barium zinc fluoride (1 1 0) surface (No. 36), 4.0 Å thick by PBE0@PBE => calculated lowest direct bandgap 8.136 eV
C (Fd-3m), (110) surface, 18.9 Å film, hydrogen-capped by HSE06@PBE => calculated lowest direct bandgap 2.678 eV [expt.: bulk C (diamond, Fd-3m): smallest direct gap = 7.3 eV]
beta-trigermanium tetranitride (0001) surface (No. 176), 6.2 Å thick by GGA-PBE => calculated lowest direct bandgap 1.250 eV
orthorhombic zinc germanium dinitride (0 1 0) surface (No. 33), 12.8 Å thick by GGA-PBEsol => calculated lowest direct bandgap 1.653 eV [expt.: bulk ZnGeN2 (beta-NaFeO2-type orthorhombic, Pna21): band gap = 3.4 eV (powder, UV-vis diffuse reflectance)]
GaAlO3 (11-20) surface (No. 148), 9.8 Å thick by HSE06@PBE => calculated lowest direct bandgap 4.066 eV [expt.: GaAlO3 (alloy, R-3c): band gap = 6.45 eV (film, XPS energy-loss onset)]
Pb5S4Te (I4/m), (110) surface, 13.4 Å film by HSE06@PBE => calculated lowest direct bandgap 1.360 eV
In2GaP2As (0 1 0) surface (No. 44), 18.4 Å thick by GGA-PBEsol => calculated lowest direct bandgap 0.771 eV
caesium lead bromide (1 0 0) surface (No. 140), 4.1 Å thick by PBE+D3 => calculated lowest direct bandgap 1.840 eV